Calculated properties

Crystal & Space group & Functional & Result & measured \\
\hline
AgCu₄Sn & C2 & r2SCAN & mean distance from the Ag site to its 12 nearest neighbours 2.724 Å & - \\
C2N2S3 & Pnma & HSE06+D3(BJ) & volume 18.9 Å³/atom & volume = 20.20 Å³/atom (diffraction) \\